Calculated properties

At the DFT-LDA level, ordered GeS0.25Te0.75 (Pm) (biaxial ε∥ = +3%, (010) plane) shows a V/N of 25.3 Å³ per atom.

At the DFT-LDA level, W3MoTe8 (Pm) shows a D(E) averaged from about 0.4 eV below to about 0.4 eV above EF of 0.323 states/eV per atom.

According to DFT (r2SCAN), MnBi (P63/mmc) has a D(E) averaged from about 0.2 eV below to about 0.2 eV above EF of 0.352 states/eV per atom, a Fermi-surface average of vF of 6.988 10⁵ m/s, a spin polarization near the Fermi level of 21.48 % and a max. atomic spin moment ms of 4.067 Bohr magnetons. Measurements on it find an ordered moment of 3.8 μB (powder, for Mn, 293 K, form factor extrapolated to H = 0, neutron diffraction).

According to RPBE, hcp Hf (P63/mmc) has a V/N of 23.1 Å³ per atom. When it is measured, the volume is 22.38 Å³/atom (diffraction).